Calculated properties

Q: What does DFT (r2SCAN) give for cubic Hg1 Mg1 Na1 Nd1 (F-43m) (remark: not the ground state)?
A: The E_form is -0.14 eV/atom.

Q: What does DFT (r2SCAN) give for antiperovskite Sc3InN?
A: The D(E) averaged from about 0.2 eV below to about 0.2 eV above EF is 0.474 states/eV per atom.

Q: What does PBE+D3(BJ) give for orthorhombic ordered W0.25Mo0.75S2 (Pmm2) (remark: doubtful)?
A: The electron band mass is 0.69 m₀.

Task: estimate the DFT-PBEsol result for orthorhombic Co1 F4 Mg1 (Cmmm).
Answer: compression modulus 109 GPa

Q: What does DFT-PBEsol give for Y3InO (Pm-3m)?
A: The D(E) averaged from about 0.2 eV below to about 0.2 eV above EF is 0.550 states/eV per atom, the shear modulus (VRH average) is 52.98 GPa, the modulus of elasticity (Hill average) is 132.8 GPa, the elastic constant C11 is 160.9 GPa, the elastic constant C12 is 54.17 GPa and the elastic constant C44 is 52.72 GPa.

Q: What does DFT-PBE give for CrAsO4 (I-4) (on the lattice of AlAsO4)?
A: The lowest q = 0 optical phonon frequency ν_opt (minus sign if imaginary) is -565.1 1/cm.

Task: estimate the PET-OMat-S (machine-learned potential) result for orthorhombic Hf1 Nb1 Si4 (F222).
Answer: E_form -0.50 eV/atom

Q: What does PBE+D3(BJ) give for Hf2Zr2SnS10 (P-3m1)?
A: The electron band mass is 0.59 m₀.

Q: What does PET-OMat-S (machine-learned potential) give for PrAuPb (P63/mmc)?
A: The E_form is -0.59 eV/atom.

Q: What does DFT (r2SCAN) give for tetragonal ordered Ba0.5Ca0.5TiO3 (P4/mmm) (-2.4% biaxial strain in (110), no Poisson relaxation)?
A: The theoretical lowest direct bandgap is 2.464 eV.

Task: estimate the DFT-PBEsol result for an ultrathin sheet of lanthanum trichloride.
Answer: E_vac − E_VBM 8.25 eV

Task: estimate the DFT-PBEsol result for cubic Co1 Ni2 Si1 (Fm-3m).
Answer: E_form -0.28 eV/atom

Task: estimate the PET-OMat-S (machine-learned potential) result for cubic ordered VW0.5Mo0.5 (Fm-3m).
Answer: E_form -0.09 eV/atom

Task: estimate the DFT-PBEsol result for an ultrathin sheet of Hf2 S8 Sn1 Ti1 (+1.5% in-plane uniaxial strain perpendicular to the shortest lattice vector, other dimensions fixed).
Answer: E_vac − E_VBM 6.35 eV

Q: What does PBE+D3(BJ) give for monoclinic Hf1 S1 Se1 (P2/m) (uniaxially strained by +0.5% along [001])?
A: The unit cell dimension a is 5.952 angstrom, the length of lattice vector b is 3.654 angstrom, the unit-cell edge length c is 6.351 angstrom, the ρ is 6.962 g cm⁻³, the average nearest-neighbor distance is 2.582 angstrom and the minimum first-shell distance around S is 2.543 angstrom.

Task: estimate the DFT-PBEsol result for ScTaO4 (P-1) (+1.5% uniaxial strain along [100], other dimensions held).
Answer: lowest q = 0 optical phonon frequency ν_opt (minus sign if imaginary) 123.1 1/cm, mean electronic dielectric constant ε∞ 5.455 and n∞ (orientational average) 2.336

Task: estimate the DFT-PBEsol result for tetragonal Cl6 In1 K2 Li1 (P4/mmm).
Answer: compression modulus 23 GPa

Task: estimate the DFT-PBEsol result for orthorhombic Co1 Ge1 Ru1 Si1 (Pmm2) (fixed CoNiGeSi cell).
Answer: D(E) averaged from about 0.2 eV below to about 0.2 eV above EF 0.763 states/eV per atom, average band velocity magnitude at EF 2.492 10⁵ m/s, spin polarization around the Fermi energy -7.86 % and largest atomic spin magnetic moment 0.575 Bohr magnetons

Q: What does RPBE give for hexagonal ordered BiIn0.5Ga0.5O3 (P-6m2)?
A: The theoretical Eg is 1.47 eV.

Q: What does PBE0@PBE give for rhombohedral N8 Si3 Zr3 (R3) (uniaxially strained by -1% along [0001])?
A: The theoretical lowest direct bandgap is 4.475 eV.

Task: estimate the PBE+U result for orthorhombic Eu2 In2 O5 (Pbam).
Answer: E_form -2.43 eV/atom

Q: What does PET-MAD-S 1.6 (machine-learned potential) give for tetragonal ordered Si0.5Ge0.25Sn0.25 (P-4m2) (biaxially strained by +0.5% in the (110) plane)?
A: The strain-induced change in total energy is 0.431 meV per atom and the mean in-plane normal stress in the tension-positive convention is 0.535 GPa.

Task: estimate the PBE0@PBE result for trigonal Br1 I1 Sn1 (P3m1).
Answer: theoretical lowest direct bandgap 3.234 eV

Q: What does WC give for PbSi5N8 (F-43m)?
A: The volume per atom is 9.4 Å³ per atom.

Q: What does rev-vdW-DF2 give for rhombohedral As1 P1 Pb1 Si1 (R3m) (remark: doubtful)?
A: The D(E) averaged from about 0.2 eV below to about 0.2 eV above EF is 0.296 states/eV per atom.

Task: estimate the DFT-PBE result for CuAl (Pm-3m) (remark: doubtful: the cell is unstable against strain in DFT).
Answer: elastic constant C11 97.91 GPa, elastic constant C12 125.0 GPa and elastic constant C44 42.75 GPa

Task: estimate the DFT (LDA) result for tetragonal B1 Cl1 Hf1 N2 (I-4m2) (remark: without LO-TO splitting).
Answer: highest phonon wavenumber at q = 0 (without LO–TO splitting) 1682 1/cm

Measurements on Cu3Sn (Pmmn) find a = 4.32, b = 5.49, c = 4.74 Å (diffraction, on the paper's own axes). Measurements on unstrained Cu3Sn (orthorhombic Cu3Ti type, Pmmn) find a density of 8.9 g/cm³.
Task: estimate the DFT-PBE result for Cu3Sn (Pmmn) (+1.6% biaxial strain in the (001) plane).
Answer: unit cell dimension a 4.415 angstrom, length of lattice vector b 5.586 angstrom, unit-cell edge length c 4.787 angstrom, ρ 8.702 g cm⁻³, average nearest-neighbor distance 2.653 angstrom and minimum first-shell distance around Cu 2.619 angstrom

Task: estimate the DFT (LDA) result for cubic ordered AuIn1.25Ga0.75 (P-43m) (remark: doubtful: it includes the strain energy of another functional's geometry).
Answer: E_form -0.16 eV/atom

Task: estimate the DFT-PBE result for BaSrFe4Se6 (Amm2) (no spin).
Answer: theoretical Eg 0.00 eV

Task: estimate the MS2 result for trigonal ordered ZnS0.5Se0.5 (P3m1) (biaxially strained by -4.5% in the (0001) plane).
Answer: electron band mass 0.15 m₀

Q: What does PET-OMat-S (machine-learned potential) give for rhombohedral ordered ZnS0.6Se0.4 (R3m) ([1-100] axis strained by +2.4%, remaining dimensions unchanged)?
A: The strain-induced change in total energy is 4.022 meV per atom and the applied uniaxial stress (σ > 0 for tension) is 2.447 GPa.